Calculated properties

## zirconium titanium oxide ZrTiO₄ in C2, +3% (001) biaxial strain
DFT (r2SCAN) results
remark: without LO-TO splitting
highest zone-center phonon: 637 cm-1
lab value: unstrained ZrTiO4 (alloy, Pbcn): highest zone-centre phonon = 799 cm⁻¹ (Raman spectroscopy)

## strontium phosphide SrP in Immm
DFT (r2SCAN) results
density: 3.264 g/cm³
mean distance to the nearest neighbour: 2.665 Å
lattice constant a: 4.568 Å
lattice constant b: 6.629 Å
lattice constant c: 7.969 Å
mean distance from the P site to its first shell of neighbours: 2.248 Å

## Sr2Ru2NiIrAs4 in C222, -3.6% biaxial strain in the (010) plane, other dimensions held
DFT-PBEsol results
density of states within about 0.2 eV of the Fermi level: 0.479 states/eV per atom
energy relative to the unstrained cell: 41.43 meV/atom
mean in-plane stress, positive in tension: -10.60 GPa

## Ir-Ga-Al compound Ir₃Ga₂Al in P4/mmm
DFT (r2SCAN) results
resistivity times mean free path, ρλ (along c): 21.80 10⁻¹⁶ Ω m²